Simulation summary

SCAN predicts that Pb2GeSi5 (P3m1, No. 156) has an electronic density of states near the Fermi level (within about 0.2 eV) of 0.140 states/eV per atom.

BEEF-vdW gives SnSeTe (P-3m1) (on the lattice of TiSeTe) an electronic density of states near the Fermi level (within about 0.2 eV) of 0.443 states/eV per atom.

rSCAN predicts that YZr2 (R-3m) has an electronic density of states near the Fermi level (within about 0.2 eV) of 1.298 states/eV per atom and a ⟨v_F⟩ of 2.616 10⁵ m/s.

PBEsol+SOC gives CoAg2SnSe4 (I-4, No. 82) (remark: not the ground state) an electronic density of states near the Fermi level (within about 0.2 eV) of 0.395 states/eV per atom, a largest local spin magnetic moment μ_spin of 1.929 μ_B and a largest orbital moment magnitude on any atom of 0.137 μ_B.

r2SCAN meta-GGA predicts that Ni3In2Ge (P6/mmm, No. 191) ((11-20) biaxial strain, ε_∥ = -2.4%, ε_⊥ = 0) has an electronic density of states near the Fermi level (within about 0.2 eV) of 0.513 states/eV per atom, a strain energy of 17.46 meV atom⁻¹ and an average in-plane stress (σ_xx + σ_yy)/2 (tensile > 0) of -7.701 GPa.

TPSS predicts that TiTaWAg (P4mm, No. 99) (using the TiTaWRu cell parameters) has an electronic density of states near the Fermi level (within about 0.2 eV) of 0.958 states/eV per atom and a ⟨v_F⟩ of 3.433 10⁵ m/s.

r2SCAN meta-GGA gives HfIr2Ga (I4/mmm, No. 139) (-1.6% (001) biaxial strain) an electronic density of states near the Fermi level (within about 0.2 eV) of 0.238 states/eV per atom, a ⟨v_F⟩ of 8.944 10⁵ m/s, a strain energy of 8.730 meV atom⁻¹ and an average in-plane stress (σ_xx + σ_yy)/2 (tensile > 0) of -5.521 GPa.

DFT-LDA predicts that NbPd4 (I4/m, No. 87) ((001) biaxial strain, ε_∥ = -1.5%, ε_⊥ = 0) has an electronic density of states near the Fermi level (within about 0.2 eV) of 0.787 states/eV per atom.

BEEF-vdW gives InB4N4P (R3m, No. 160) an electronic density of states near the Fermi level (within about 0.2 eV) of 0.122 states/eV per atom.

r2SCAN meta-GGA predicts that MgMoAu2 (P4/mmm, No. 123) has an electronic density of states near the Fermi level (within about 0.2 eV) of 0.486 states/eV per atom, a ⟨v_F⟩ of 5.729 10⁵ m/s, a Drude plasma energy ħω_p averaged over directions of 6.016 eV, an ω_p (basal plane) of 6.827 eV, an intraband plasma energy for polarisation parallel to the c axis of 3.921 eV and a direction-averaged resistivity scaling figure of merit (ρ_0λ) of 10.02 10⁻¹⁶ Ω m².

r2SCAN+SOC predicts that V3Rh5 (Amm2, No. 38) (remark: doubtful: the average over energy may be far from the value at the Fermi level itself, and can even change the other way) has an electronic density of states near the Fermi level (within about 0.2 eV) of 0.947 states/eV per atom.

HSE03 gives NbSiAs (P4/nmm, No. 129) (-3% (110) biaxial strain) an electronic density of states near the Fermi level (within about 0.2 eV) of 0.178 states/eV per atom, a strain energy of 41.70 meV atom⁻¹ and an average in-plane stress (σ_xx + σ_yy)/2 (tensile > 0) of -14.90 GPa.

DFT-LDA gives La2AgCu (Amm2, No. 38) an electronic density of states near the Fermi level (within about 0.2 eV) of 0.905 states/eV per atom and a ⟨v_F⟩ of 2.680 10⁵ m/s.

WC gives D022 WNi3 (at 5 gigapascals) an electronic density of states near the Fermi level (within about 0.2 eV) of 0.664 states/eV per atom and a ⟨v_F⟩ of 3.197 10⁵ m/s.

rev-vdW-DF2 predicts that HfRuRhGa (F-43m, No. 216) (+3% (001) biaxial strain) has an electronic density of states near the Fermi level (within about 0.2 eV) of 0.148 states/eV per atom, a strain energy of 29.17 meV atom⁻¹ and an average in-plane stress (σ_xx + σ_yy)/2 (tensile > 0) of 10.06 GPa.

r2SCAN+rVV10 predicts that TaCu (Cmcm) has an electronic density of states near the Fermi level (within about 0.2 eV) of 0.639 states/eV per atom and a ⟨v_F⟩ of 4.286 10⁵ m/s.

DFT (PBEsol) predicts that A15 trivanadium silicide (uniaxial strain ε = -2% along [110]) has an electronic density of states near the Fermi level (within about 0.2 eV) of 1.413 states/eV per atom, a strain energy of 0.820 meV atom⁻¹ and a uniaxial stress σ (positive in tension) of -2.666 GPa.

DFT (PBEsol) predicts that A15 Ta3Au (uniaxial strain ε = -0.5% along [001]) has an electronic density of states near the Fermi level (within about 0.2 eV) of 1.466 states/eV per atom, a strain energy of 0.459 meV atom⁻¹ and a uniaxial stress σ (positive in tension) of -1.815 GPa.

rSCAN predicts that NbRuNiAl (I-4m2, No. 119) (at 2 gigapascals) has an electronic density of states near the Fermi level (within about 0.2 eV) of 0.602 states/eV per atom and a ⟨v_F⟩ of 2.442 10⁵ m/s.

HSE03 gives CuAl (P4/mmm) (remark: doubtful: this method may have relaxed the cell to another structure than the given one) an electronic density of states near the Fermi level (within about 0.2 eV) of 0.217 states/eV per atom and a ⟨v_F⟩ of 11.83 10⁵ m/s.

HSE06 hybrid DFT predicts that NbIr (Cmmm) has an electronic density of states near the Fermi level (within about 0.2 eV) of 0.564 states/eV per atom and a ⟨v_F⟩ of 4.797 10⁵ m/s.

optB88-vdW gives Ca2NiAuIn4 (Amm2, No. 38) an electronic density of states near the Fermi level (within about 0.2 eV) of 0.412 states/eV per atom.

HSE06 hybrid DFT gives ZnPt2In (Pmm2) an electronic density of states near the Fermi level (within about 0.2 eV) of 0.237 states/eV per atom and a ⟨v_F⟩ of 12.30 10⁵ m/s.

DFT (PBEsol) gives Ga4N2PSb (Cm) an electronic density of states near the Fermi level (within about 0.2 eV) of 0.248 states/eV per atom.

HSE06 hybrid DFT gives Ni2CuAl4 (I4/mmm, No. 139) an electronic density of states near the Fermi level (within about 0.2 eV) of 0.241 states/eV per atom, an arithmetic mean of the Voigt and Reuss shear moduli of 71.40 GPa, a VRH-averaged elastic modulus E of 182.0 GPa, an elastic constant C11 of 200.1 GPa, an elastic constant C12 of 105.2 GPa and an elastic constant C13 of 98.96 GPa.

SOGGA gives HfNi3 (Pm-3m, No. 221) (remark: doubtful: the average over energy may be far from the value at the Fermi level itself, and can even change the other way) an electronic density of states near the Fermi level (within about 0.2 eV) of 0.502 states/eV per atom.

r2SCAN+D3(BJ) predicts that NiTe (R-3m) (+2% uniaxial strain along [1-100], other dimensions held) has an electronic density of states near the Fermi level (within about 0.2 eV) of 0.677 states/eV per atom, a ⟨v_F⟩ of 5.046 10⁵ m/s, a strain energy of 2.499 meV atom⁻¹ and a uniaxial stress σ (positive in tension) of 1.824 GPa.

DFT-LDA predicts that SnGe3 (P3m1) (-3% uniaxial strain along [11-20], other dimensions held) has an electronic density of states near the Fermi level (within about 0.2 eV) of 0.104 states/eV per atom, a strain energy of 8.672 meV atom⁻¹ and a uniaxial stress σ (positive in tension) of -3.680 GPa.

WC gives bcc lithium (ε = +2.4% along [001], all other strain components zero) an electronic density of states near the Fermi level (within about 0.2 eV) of 0.487 states/eV per atom, a ⟨v_F⟩ of 8.438 10⁵ m/s, a Drude plasma energy ħω_p averaged over directions of 6.598 eV, an ω_p (basal plane) of 6.603 eV, an intraband plasma energy for polarisation parallel to the c axis of 6.587 eV and a direction-averaged resistivity scaling figure of merit (ρ_0λ) of 9.801 10⁻¹⁶ Ω m². Experiment gives unstrained Li (Im-3m) a plasma energy of 6.4 eV (Drude fit to optical data).

OFR2 predicts that Ba2Al7Ge (P-4m2) has an electronic density of states near the Fermi level (within about 0.2 eV) of 0.218 states/eV per atom.

r2SCAN meta-GGA gives MgTaGe (P4/nmm, No. 129) an electronic density of states near the Fermi level (within about 0.2 eV) of 0.363 states/eV per atom, a Drude plasma energy ħω_p averaged over directions of 3.930 eV, an ω_p (basal plane) of 4.713 eV, an intraband plasma energy for polarisation parallel to the c axis of 1.389 eV, a direction-averaged resistivity scaling figure of merit (ρ_0λ) of 20.05 10⁻¹⁶ Ω m² and a basal-plane resistivity scaling figure of merit (ρ_0λ) of 14.37 10⁻¹⁶ Ω m².

DFT (PBEsol) predicts that WIrCuAl3 (P2/m, No. 10) has an electronic density of states near the Fermi level (within about 0.2 eV) of 0.577 states/eV per atom, an arithmetic mean of the Voigt and Reuss shear moduli of 50.99 GPa, a VRH-averaged elastic modulus E of 135.7 GPa, a Drude plasma energy ħω_p averaged over directions of 4.064 eV, a direction-averaged resistivity scaling figure of merit (ρ_0λ) of 14.16 10⁻¹⁶ Ω m² and a Poisson's ratio from the Hill-averaged bulk and shear moduli of 0.331.